| Crystal | Symmetry | System | Theory | Remark | V/N [Å³/atom] | experiment |
|---|---|---|---|---|---|---|
| Nb2O5 | C2/m | - | SOGGA11 | doubtful: it relaxed to a cell whose proportions differ from the given one's by over 8% | 18.4 | volume = 14.64 Å³/atom (diffraction) |
| PdCaP | P6₃/mmc | - | HSE06 | - | 20.0 | - |
| NaO₃ | P2₁ | uniaxial strain ε = +0.5% along [001] | PET-OMat-S (machine-learned potential) | - | 14.1 | unstrained NaO3 (Imm2): volume = 13.33 Å³/atom (diffraction) |
| CaMg7SeSTe6 | Pm | - | r2SCAN | - | 32.3 | - |
| Zn₂CuZr₃ | P4/mmm | - | AM05 | - | 17.5 | - |
| PtPdNi2Si2 | P4mm | - | r2SCAN | - | 12.6 | - |
| AuNi₄ | R-3m | under an applied pressure of 4 GPa | r2SCAN | - | 12.0 | - |
| vacancy-ordered double perovskite ZrCs₂Br₆ | - | - | r2SCAN | - | 36.9 | - |
| ZnFeP2O7 | P1 | - | r2SCAN | - | 11.1 | - |
| CuGaSn | Fmmm | - | BEEF-vdW | - | 19.4 | - |
| CrW3Sb8 | P422 | - | PBEsol | not the ground state | 20.3 | - |
| Pb₃PtSr | I4mm | under an applied pressure of 5 GPa | PBEsol | - | 26.6 | - |
| ordered In₀.₇₅Al₀.₂₅P₀.₂₅As₀.₇₅ | R3m | - | r2SCAN+D4 | - | 26.1 | - |
| ZnAu₂SiS₄ | Pmn2₁ | - | r2SCAN | - | 21.2 | - |
| Bi₃S₃O₂ | I4/mmm | uniaxial strain ε = -3% along [100] | HSE06+D3(BJ) | - | 19.6 | unstrained Bi3S3O2 (I4/mmm): volume = 20.31 Å³/atom (diffraction) |
| Re₂NiO₈ | P-3m1 | (0001) plane strained biaxially by +1% | r2SCAN+rVV10 | - | 15.0 | - |
| BiKSeTe | R3m | - | HSEsol | - | 32.6 | - |
| MgOF | C2/m | - | vdW-DF-cx | - | 10.2 | - |
| HfNb₂TaN₄ | Pmm2 | - | r2SCAN | - | 11.1 | - |
| CdZn2HgSe3Te | Cm | - | Stillinger-Weber (force field) | - | 26.7 | - |
| WVZrSi₆ | Fmm2 | - | PBEsol | - | 14.0 | - |
| MgZn2Hg3Se4Te2 | Cm | - | r2SCAN | - | 28.5 | - |
| Ni₄MoNbSi₆ | Pm | - | r2SCAN | - | 13.8 | - |
| ordered Ga₀.₇₅Al₀.₂₅N | R3m | uniaxial strain ε = +0.8% along [11-20] | PET-OMat-S (machine-learned potential) | - | 11.5 | - |
| Sn₃Ge₄C | P3m1 | uniaxial strain ε = +2% along [0001] | PET-OMAD-S (machine-learned potential) | - | 23.9 | - |
| SnSi4C3Ge2 | Cm | - | HSE06 | - | 14.9 | - |
| Ir₂Ti | Cmmm | - | HISS | - | 14.2 | - |
| Al₂Co₃Fe | P4/mmm | - | HSE06 | - | 11.6 | - |
| VScO₂Cl₂ | Pmm2 | - | r2SCAN+D3(BJ) | - | 17.4 | - |
| Hg₅CdSe₂Te₄ | Cm | - | HSE06 | - | 33.3 | - |
| CoNiTa₄ | I422 | - | LDA | - | 14.8 | - |
| Ga₅InSb₆ | P3m1 | - | PET-OMAD-S (machine-learned potential) | - | 29.5 | - |